DFT results

formula & space group & case & experiment & method & remark & result \\
\hline
rock-salt MgSe & Fm-3m & - & density = 4.2 g/cm³ (rock salt); MgSe (zinc blende, F-43m): band gap = 4.05 eV (300 K); MgSe (zincblende, F-43m): band gap = 4.0 eV & HSE & - & calculated least direct gap 3.54 eV; calculated band gap with spin-orbit coupling 2.51 eV; density 4.20 g/cm³; energy above competing phases 16 meV/atom \\
mitrofanovite Pt3Te4 & - & - & volume = 23.21 Å³/atom (diffraction) & r2SCAN+D4 & - & volume 23.8 Å³/atom \\
Ag3SnGe4P6 & I-42m & - & - & r²SCAN & - & density 5.27 g/cm³; energy above competing phases 32 meV/atom; cohesive energy 3.44 eV/atom \\
K2SnSi3As6 & C2/c & temperature: 300 & - & Boltzmann equation in r2SCAN & - & mean width of the phonons, as a share of their frequency, in r2SCAN at 300 K 9.6 % \\
InGaSe3 & Cc & bands: hse06, direction: fastest, kelvin: 300, field: 100, length: 50, alpha: 0.43 & - & ensemble Monte Carlo (on r2SCAN's valleys corrected by HSE06, with an input set by hand) & with an input chosen by hand & mean velocity of electrons over their first 50 nm at 100 kV/cm 3.52 10⁷ cm/s; electron mobility along the field by Monte Carlo 650 cm²/(V s) \\
Zr3Zn & P4/nmm & - & - & r²SCAN & - & formation energy -0.13 eV/atom \\
KBa3Hg2Sb2O12 & Pn-3m & - & - & r2SCAN+rVV10 & - & magnetic moment 0.00 μB/atom \\
BaCdZnAs2 & Pnma & - & - & HSE06+D3 & - & formation energy -0.79 eV/atom \\